DFT results

Task: estimate the vdW-DF result for L21 AlFe<sub>2</sub>Nb (ε<sub>biax</sub> = -2% in the (110) plane).
Answer: volume per atom 13.0 Å³ per atom

Q: What does vdW-DF3-opt2 give for Ga<sub>2</sub>In<sub>2</sub>PAs<sub>3</sub> [No. 156]?
A: The volume per atom is 25.3 Å³ per atom.

Q: What does r2SCAN give for KBiTeSe [R3m]?
A: The volume per atom is 33.8 Å³ per atom.

Task: estimate the HSE03 result for In2Ga3P3As2 [R3m].
Answer: volume per atom 23.6 Å³ per atom

Task: estimate the r2SCAN result for Hg<sub>3</sub>La<sub>2</sub>Ca [No. 123].
Answer: volume per atom 28.7 Å³ per atom

Task: estimate the Stillinger-Weber (force field) result for orthorhombic Cd3SeSTe [C222_1, orthorhombic].
Answer: volume per atom 28.6 Å³ per atom

Task: estimate the PBEsol result for GaBaSi [No. 47].
Answer: volume per atom 25.8 Å³ per atom

Q: What does GFN1-xTB (tight binding) give for Si<sub>7</sub>C [No. 115] (ε<sub>biax</sub> = +1% in the (001) plane)?
A: The volume per atom is 19.0 Å³ per atom.

Task: estimate the rVV10 result for NbF4 [I4/mmm] (remark: doubtful: it relaxed to a cell whose proportions differ from the given one's by over 8%).
Answer: volume per atom 13.4 Å³ per atom

Task: estimate the optB88-vdW result for ZnBeS<sub>2</sub> [No. 115].
Answer: volume per atom 17.1 Å³ per atom

Task: estimate the SCAN+rVV10 result for Zn3CoN [P4/mmm] (+2% uniaxial strain along [001]).
Answer: volume per atom 12.3 Å³ per atom

Task: estimate the WC result for B2 FeCo.
Answer: volume per atom 11.1 Å³ per atom
As measured, it has a volume of 11.66 Å³/atom (diffraction).